DFT results

Compound; Space group; Theory; Formation enthalpy [eV atom⁻¹]; experimental value
Al5Co2; P6_3/mmc, no. 194; r2SCAN+rVV10; -0.40; formation enthalpy = -290 kJ/mol, or -0.43 eV/atom (experimental value quoted from de Boer et al.)
scheelite-type WPbO4; I4_1/a, no. 88; RPBE; -1.84; formation enthalpy = -1121 kJ/mol (298 K, Kubaschewski's thermochemical tables)
Cd4P2I3; Pbca, no. 61; r2SCAN+D3; -0.45; -
CaBi2; Cmcm; OFR2; -0.57; -
K2CuIn3Se6; C2/c; r2SCAN+D4; -0.91; -
L12 Pt3Sc; Pm-3m, no. 221; PBEsol; -1.07; formation enthalpy = -380 kJ/mol
wadeite-type K2Si4O9; -; r²SCAN; -2.86; K2Si4O9 (phase not stated): formation enthalpy = -4315.8 kJ/mol (298 K)
KEuSiS4; P21; PBE0; -1.39; -
Al2MgO4 spinel; Fd-3m, no. 227; PBE; -2.95; formation enthalpy = -2299 kJ/mol (298 K, NIST-JANAF thermochemical tables)
antigorite (Mg48Si34O147H62); -; revPBE; -2.13; formation enthalpy = -70905 kJ/mol (antigorite, 298 K, natural sample B, slight iron content, drop solution calorimetry)
monoclinic MoO2; -; BLYP; -2.07; formation enthalpy = -588.9 kJ/mol (298 K)
FeNaO2; Pna2_1, no. 33; r²SCAN; -1.81; formation enthalpy = -698.3 kJ/mol (orthorhombic, 298 K)